Calculated properties

AlCu [R-3m] / DFT (PBEsol) / atomic volume 13 Å3/atom [lab value: AlCu (C2/m): volume 14.03 Å³/atom (diffraction)]
Al5InN6 [C2/m, monoclinic] / PET-MAD-S 1.6 (machine-learned potential) / atomic volume 9 Å3/atom
ordered Hf0.5Ti0.5N [P4/mmm, tetragonal] / PET-OMat-S (machine-learned potential) / atomic volume 11 Å3/atom
ilmenite-type lithium metatantalate / r2SCAN+D3(BJ) / atomic volume 11 Å3/atom [lab value: LiTaO3 (R3c): volume 10.56 Å³/atom (diffraction)]
selenium disulphide (SeS2) [C2, monoclinic] / rev-vdW-DF2 / atomic volume 24 Å3/atom
ordered SnPbPBr0.5Cl0.5 [P2/m, monoclinic] / PET-OMAD-S (machine-learned potential) / atomic volume 27 Å3/atom
hcp magnesium metal [P6_3/mmc, hexagonal] / DFT-LDA / atomic volume 22 Å3/atom [lab value: volume 23.24 Å³/atom (diffraction)]
TaNb2Ge6 [C222, orthorhombic] / DFT (PBE) / atomic volume 16 Å3/atom